First-principles data

At the PBEsol level, trigonal CdHgSTe (space group P3m1, #156) (-0.75% uniaxial strain along [11-20]) shows a lowest optical-branch frequency at the BZ center (negative for an imaginary mode) of 22.56 cm⁻¹.
According to PBEsol, tetragonal YGe₂NbO₈ (space group I4̄, #82) (+1% uniaxial strain along [100]) (remark: doubtful: the k-points may have missed a band edge, or a crossing of bands) has an electron effective mass m* of 2.11 mₑ.
According to PBEsol, monoclinic Ti₄ZrHfN₆ (space group C2, #5) (+1.12% shear strain between [001] and [010]) has a mean distance to the closest neighbouring atom of 2.119 Å, a shortest N–neighbor distance in the first coordination shell of 2.087 Å and a longest N bond length in the first coordination shell of 2.235 Å.
According to vdW-DF-cx, cubic BiCuLi₂ (space group Fm3̄m, #225) has a cell volume per atom of 16.7 Å3/atom.
At the PBE level, TaPb2CGe2 (space group P3m1) (at 1.5 GPa) shows a cell volume per atom of 22.3 Å3/atom.
At the r2SCAN level, TaSi4C5 (space group Imm2) shows a formation energy from the elements of -0.14 eV per atom.
At the PBE level, LiNbO3 (space group C2/m) (+1% biaxial strain in the (001) plane) shows a calculated E_g (direct) of 3.656 eV. In the lab, unstrained LiNbO3 (R3c) shows a smallest direct gap of 3.9 eV (single crystal, 298 K, direct transition).
According to PW91, hcp Fe (space group P6₃/mmc, #194) (+1.5% uniaxial strain along [11-20]) (remark: doubtful) has a density of states within about 0.2 eV of the Fermi energy of 1.293 states/eV per atom, a mean Fermi velocity ⟨v_F⟩ of 3.525 10⁵ m/s, a strain energy of 3.169 meV/atom and a uniaxial stress (tension positive) of 6.488 GPa.
At the rev-vdW-DF2 level, monoclinic Cd₈S₂Se₅Te (space group Pm, #6) shows a calculated bandgap of 0.00 eV.
At the PET-MAD-S 1.6+D3(BJ) (machine-learned potential) level, Ba2YNbO6 (space group Fm-3m) (+0.5% biaxial strain in the (111) plane) shows a cell volume per atom of 15.1 Å3/atom. In the lab, unstrained Ba2YNbO6 (Fm-3m) shows a volume of 14.99 Å³/atom (diffraction).
According to HSE06@PBE, tetragonal Ga₂ZnSe₄ (space group I4̄, #82) (on the lattice of ZnIn2Se4) has a calculated E_g (direct) of 1.759 eV. Experiment gives unstrained Ga2ZnSe4 (defect chalcopyrite, I-4) a band gap of 2.2 eV (298 K, approximate).
According to LAK, rhombohedral Sc₂O₃ (space group R3m, #160) (at 4 GPa) (remark: doubtful: it includes the strain energy of another functional's geometry) has an enthalpy difference with respect to the R3̄c structure of 125.9 meV/atom.
At the r2SCAN level, monoclinic AlIn₆As₇ (space group Cm, #8) (-1.6% uniaxial strain along [100]) shows a longest In bond length in the first coordination shell of 2.652 Å and a strain averaged over the two transverse directions of 0.547 %.
At the rVV10 level, tetragonal SnGeS₂ (space group P4mm, #99) shows a calculated E_g (direct) of 0.695 eV.
According to LDA, CuS2 (space group Pa-3) has a density of states within about 0.4 eV of the Fermi energy of 0.498 states/eV per atom.
According to PBEsol, orthorhombic Ru₃CoSi₈ (space group Cmmm, #65) has a calculated bandgap of 0.00 eV.